First-principles data

CrHfNSe₂ (space group P3); r2SCAN+rVV10; density: 7.66 g/cm³; energy above competing phases: 29 meV/atom; cohesive energy: 5.49 eV/atom; states at Fermi level: 0.17 per eV per atom
RbNdTa₂O₆ (space group P1̄); r²SCAN; energy of formation: -2.96 eV/atom
CuZn9O10 (space group Cm); r2SCAN+U+rVV10; net moment: 0.00 μB/atom
YMgIr2BeZn (space group Cm); r²SCAN; shear modulus: 59 GPa; Young's modulus: 156 GPa
RbAl(SeO4)2 (space group P-3); r²SCAN; volume: 14.9 Å³/atom
BaOs₂O₆ (space group P3̄1m); r²SCAN; volume: 15.2 Å³/atom
Pd₂ScO₄ (space group I4₁/a); r²SCAN; energy of formation: -1.73 eV/atom
Y₃Co₁₃Al₂ (space group Cmmm); r²SCAN; net moment: 0.42 μB/atom
MnScO₃ (space group Cc); a test of r2SCAN's magnetic order (no splitting calculated) (remark: not an altermagnet); mean altermagnetic splitting in HSE06: 0.000 eV
YNb3O6 (space group P6322); r²SCAN; volume: 12.8 Å³/atom
W₃Re₅C₈ (space group P6̄m2); r²SCAN; shear modulus: 284 GPa; Young's modulus: 697 GPa
Cr2SiO4 (space group I-42m); r2SCAN+U; bulk modulus: 108 GPa; vs experiment: Cr2SiO4 (Fddd): bulk modulus = 94.7 GPa (single crystal, high-pressure single-crystal X-ray diffraction to 9.2 GPa)